Computed values

CaAl2Ga4 (No. 139) was studied in r2SCAN+SOC, where its calculated bandgap equals 0.00 eV. 2H-ZnSe (pressure: 2 GPa) was studied in PET-OMAD-S (machine-learned potential), where its K_0 equals 71 GPa. Measurements on ZnSe (F-43m) at ambient pressure find a bulk modulus of 62.4 GPa. Sr2Zn3Al (No. 187) was studied in MACE-MPA-0 (machine-learned potential), where its lowest optical-branch frequency at the BZ center (negative for an imaginary mode) equals 56.55 cm⁻¹. Within PET-MAD-S 1.6+D3(BJ) (machine-learned potential), Ca2AgInTe4 (No. 121) is found to have a lowest optical-branch frequency at the BZ center (negative for an imaginary mode) of 25.30 cm⁻¹, an average lattice thermal conductivity at 300 K of 0.429 W/mK, a κ_L (⊥ c, 300 K) of 0.493 W/mK, a c-axis phonon thermal conductivity κ_ph at T = 300 K of 0.303 W/mK and a κ_l,avg (300 K, no isotope scattering) of 0.430 W/mK.